Simulation summary

Crystal, Symmetry, Case, Functional, Remark, top zone-centre optical mode [cm^-1], measured
S, "P3221, No. 154", "(0001) biaxial strain, ε = +1.5%", rev-vdW-DF2, without LO-TO splitting, 478, "unstrained S (Fddd): highest zone-centre phonon 477 cm⁻¹ (the highest of the modes with A_g symmetry, below 20 K, by vibrational spectroscopy)"
Na3As-type Na3Sb, -, "(0001) biaxial strain, ε = +0.75%", WC, without LO-TO splitting, 199, -
NbHfCN, "P4/mmm, No. 123", -, PET-OMat-S (machine-learned potential), without LO-TO splitting, 575, -
rock salt VN, "Fm-3m, No. 225", -, GGA-PBE, without LO-TO splitting, 358, -
cubic RbGeBr3, -, -, LDA, without LO-TO splitting, 93, -
strontium chromium cobalt oxide (Sr2CrCoO6), "P4/mmm, No. 123", -, PET-OMat-S (machine-learned potential), without LO-TO splitting, 512, -
θ-TaN, -, uniaxially strained by +1.6% along [1-100], vdW-DF, without LO-TO splitting, 509, -
iridium platinum silicide (IrPtSi2), "Pmn21, No. 31", -, PET-OMat-S (machine-learned potential), without LO-TO splitting, 445, -